Simulation summary

DFT-HSE06 run on chalcopyrite ZnSiAs2 (I-42d) finished: calculated minimum direct band gap = 1.75 eV; vs measured: smallest direct gap = 2.13 eV (300 K, A transition, electroreflectance)
HSE06+D3 run on SrInIO₆ (P312, #149) finished: calculated minimum direct band gap = 4.43 eV, density = 5.46 g/cm3, signed distance to the hull of all other phases (positive above) = 6 meV per atom
DFT-HSE06 run on Zn₂(BO₃)(OH) (P2₁, #4) finished: calculated minimum direct band gap = 5.22 eV; vs measured: band gap = 5.33 eV (powder, 295 K, diffuse reflectance)
DFT-HSE06 run on BaAg₂SnS₄ (I222, #23) finished: calculated minimum direct band gap = 1.87 eV